Band gap, by material and method

L12 HfRh3: calculated: r2SCAN meta-GGA 0.00 eV; DFT (PBEsol) 0.00 eV; DFT (PBE) 0.00 eV; rSCAN 0.00 eV; DFT-LDA 0.00 eV | expt.: 0 eV (Cu3Au type, a metal, no gap)
zinc-blende GaAs (F-43m): calculated: DFT (PBEsol) 0.42 eV; GW (G₀W₀@PBEsol) 1.26 eV; GW (G₀W₀@LDA) 0.98 eV; mBJ 1.21 eV; GW (G₀W₀@PBE) 0.99 eV | expt.: 1.42 eV (300 K, bulk)
Bi5O7I (Ibca): calculated: r²SCAN+D4 3.20 eV; HSE06 hybrid DFT 3.70 eV; r²SCAN+rVV10 3.15 eV; DD-r²SCANH with spin-orbit coupling 3.60 eV; r2SCAN meta-GGA 3.22 eV | expt.: 2.59 eV (orthorhombic, powder, UV-Vis diffuse reflectance)
UIrSi3 (I4mm): calculated: DFT-LDA 0.00 eV; MS0 0.00 eV; DFT (PBE) 0.00 eV; HSE06 hybrid DFT 0.00 eV; PBEsol+D3(BJ) 0.00 eV | expt.: 0 eV (a metal, no gap)
cotunnite PbCl2 (Pnma): calculated: r2SCAN meta-GGA 3.51 eV; DFT (PBEsol) 2.90 eV; HSE06 hybrid DFT 4.14 eV; DFT (PBE) 3.75 eV; GW (G₀W₀@r²SCAN) 4.50 eV | expt.: 4.86 eV (orthorhombic, 5 K, from n=1 and n=2 excitons, assumed hydrogenic, exciton series); 4.86 eV (probably a direct gap, at an unstated temperature, from optical spectra, on microcrystals embedded in NaCl); 4.88 eV (orthorhombic, 298 K)
palladseite (Pd17Se15): calculated: r2SCAN meta-GGA 0.00 eV; DFT-LDA 0.00 eV; HSE06 hybrid DFT 0.00 eV | expt.: 0 eV (a metal, no gap)
CoSb3 (Im-3): calculated: HSEsol 0.72 eV; r2SCAN meta-GGA 0.43 eV; DFT (PBEsol) 0.27 eV; DFT-LDA 0.29 eV; HSE06 hybrid DFT 0.74 eV | expt.: 0.23 eV (skutterudite); 0.2 eV (skutterudite, approximate value); 0.03 eV (skutterudite, ultraviolet photoemission spectroscopy)
γ-B: calculated: HSE06, without spin-orbit coupling 2.21 eV; r²SCAN+rVV10 1.60 eV; GW (G₀W₀@r²SCAN) 2.22 eV; HSE06 hybrid DFT 2.21 eV; r2SCAN meta-GGA 1.61 eV | expt.: 2.1 eV (γ (orthorhombic))
CsCl-type TiOs: calculated: TPSS 0.00 eV; r2SCAN meta-GGA 0.00 eV; optB88-vdW 0.00 eV; DFT (PBE) 0.00 eV; DFT (PBEsol) 0.00 eV | expt.: 0 eV (B2, a metal, no gap)
Sr2CdTeO6 (P21/c): calculated: QSGW with the vertex 5.01 eV; HSE06 hybrid DFT 3.53 eV; r²SCAN+rVV10 2.61 eV; r2SCAN meta-GGA 2.56 eV; an optimally tuned hybrid with spin-orbit coupling 4.36 eV | expt.: 3.8 eV (powder, diffuse reflectance)
YH3 (P-3c1): calculated: HSE06 hybrid DFT 0.37 eV; GW (G₀W₀@HSE06) 1.18 eV; r2SCAN meta-GGA 0.07 eV | expt.: 2.6 eV (hexagonal)
Rb3Cu8Se6 (C2/m): calculated: r2SCAN meta-GGA 0.00 eV; r²SCAN+rVV10 0.00 eV; DFT (PBE) 0.00 eV | expt.: 0 eV (metallic, no gap)